According to PET-OMat-S (machine-learned potential), Cd7 S2 Se2 Te3 (C2/m) (remark: without LO-TO splitting) has an ω_max(Γ) of 194 cm⁻¹.
At the r2SCAN0 level, GeSiO4 (I41md) shows a calculated electronic band gap of 6.6 eV.
At the vdW-DF-C09 level, Ag1 Al2 I1 S3 (Cm) (remark: doubtful) shows a directionally averaged hole effective mass (harmonic mean) of 0.872 m₀.
Experiment gives unstrained Mo3Te4 (R-3) a = 10.179, c = 11.674 Å (293 K, diffraction). According to r²SCAN, Chevrel-phase Mo3Te4 (+1.6% isotropic strain within the (11-20) plane) has a unit-cell parameter c of 12.09 Å, a D_calc of 7.051 g/cm³, an average nearest-neighbor distance ⟨dNN⟩ of 2.716 Å, a minimum first-shell coordination distance d_min of Te of 2.735 Å, a longest Te bond length in the first coordination shell of 2.928 Å and a perpendicular strain ε⊥ along the (11-20) normal of -1.574 %.
According to HSE06, Li6 Si1 (R-3m) has an average volume per atom of 17 Å3/atom.
At the r2SCAN+rVV10 level, a sheet of TaSSe shows a calculated electronic band gap of 0.0 eV.
According to r²SCAN, Bi1 O2 Se1 Y1 (Cmcm) (+1.2% isotropic strain within the (100) plane) has a calculated direct gap Eg,dir of 2.281 eV.
Experiment gives unstrained FePt (P4/mmm) a net moment of 1.7 μB/atom. At the revTPSS level, L10 FePt (P4/mmm) (+1.5% shear, axes [110] and [001]) shows a total magnetic moment per atom of 1.6 μB per atom.
According to HSE06, Br2 O6 Sr1 (C2/c) (in the unit cell of BaO6Br2) has a calculated direct gap Eg,dir of 6.212 eV.
At the LDA level, Cl2 Hf1 Se1 (R3m) shows an effective mass of electrons of 0.60 m₀.
At the MACE-MPA-0 (machine-learned potential) level, C2 Cr1 Mo3 N2 (P3m1) shows a wavenumber of the lowest-lying optical phonon at the Brillouin zone centre (negative if imaginary) of 94.27 cm⁻¹.
According to r²SCAN, RbGeCl3 (Pmn21) has a directionally averaged hole effective mass (harmonic mean) of 1.672 m₀ and a relative energy E_rel (reference: R-3 structure) of 37.09 meV atom⁻¹.